Computed values

In3Sb [Pmmm, #47] by r2SCAN+rVV10 => In 5s contribution to N(EF) in states per eV per In atom 0.11, In 5p contribution to N(EF) in states per eV per In atom 0.25, Sb 5s contribution to N(EF) in states per eV per Sb atom 0.049, Sb 5p contribution to N(EF) in states per eV per Sb atom 0.38
InMnNa2Se4 [P2/m, #10] by r2SCAN meta-GGA => Mn 3d contribution to N(EF) in states per eV per Mn atom 0.40, In 5s contribution to N(EF) in states per eV per In atom 0.002, In 5p contribution to N(EF) in states per eV per In atom 0.014, Se 4p contribution to N(EF) in states per eV per Se atom 0.32
Ga2VZr6 [P-62m, #189] by r2SCAN meta-GGA => maximum ρλ over the transport axes 23.2 ×10⁻¹⁶ Ω m², current spin polarisation P -6 %
Al2Mg2Se3S2 [P-3m1, #164] by r2SCAN+rVV10 => B/G 1.75, speed of sound (longitudinal) 4.63 km s⁻¹, transverse acoustic velocity 2.64 km s⁻¹, average acoustic velocity 2.93 km s⁻¹, θD 312 K, κ_min 0.70 W/(m K)
BiSe2 [C2/m, #12] by r2SCAN shifted to the HSE06 gap+SOC => long-wavelength refractive index 3.90, high-frequency dielectric constant ε∞ 15.2, RI at 589 nm 4.44, birefringence Δn at long wavelengths 0.721, birefringence at a wavelength of 589 nm 0.555, energy at which direct absorption first reaches 1 per micrometre 0.65 eV
InSrLiAs2 [C2/m, #12] by r2SCAN+SOC => magnitude of the valence-band spin splitting 0.00 meV, spin-splitting parameter α of the valence band 0.00 eV Å, energy separation of the spin-split conduction bands 0.00 meV, linear spin-splitting coefficient of the conduction band 0.00 eV Å
Al2ZnHf3 [P4/mmm, #123] by r2SCAN meta-GGA => volume-normalized absorption cross section of a small nanosphere in water (400–700 nm) 16 μm²/μm³, volume-normalized absorption cross section of a small nanosphere in water (700–1350 nm) 6.2 μm²/μm³
In4Ag15Sb [P4/mmm, #123] by r2SCAN meta-GGA => reflectivity at 450 nm 66 %, reflectivity at 550 nm 77 %, reflectivity at 633 nm 83 %, reflectivity at 650 nm 84 %
SrYAgSe3 [P21/m] by r2SCAN+rVV10 => elastic modulus c46 1.1 GPa
AgPbAsO4 [P-1] by r2SCAN meta-GGA => magnitude of CQ(As) 7.74 MHz, frequency of the uppermost As NQR line 4.15 MHz
CuY8Se7 [Fm-3m, #225] by r2SCAN meta-GGA (remark: metallic, and in good metals electrons carry most of the heat) => B/G 1.85, speed of sound (longitudinal) 4.71 km s⁻¹, transverse acoustic velocity 2.64 km s⁻¹, average acoustic velocity 2.94 km s⁻¹, θD 303 K, κ_min 0.67 W/(m K)
Nb5AmK4O15 [C2/m, #12] by r2SCAN meta-GGA => formation energy -2.84 eV atom⁻¹
AgSn3Se4 [Cmmm] by r2SCAN+rVV10 (remark: metallic, and in good metals electrons carry most of the heat) => B/G 2.72, speed of sound (longitudinal) 3.77 km s⁻¹, transverse acoustic velocity 1.87 km s⁻¹, average acoustic velocity 2.10 km s⁻¹, θD 215 K, κ_min 0.49 W/(m K)
ZrO2 [P4/nbm, #125] by r2SCAN meta-GGA => average volume per atom 11.2 Å3/atom; vs expt.: ZrO2 (P21/c): volume = 11.70 Å³/atom (diffraction)
Cs3Cd2Cl4F3 [Imm2] by r2SCAN+rVV10 shifted to the HSE06 gap => index of refraction for a-polarized light (589 nm) 1.66, RI at 589 nm (along b) 1.70, refractive index nc at 589 nm 1.72
SrCuMgP2O8 [P-1, #2] by r2SCAN+U => computed minimum direct band gap 2.67 eV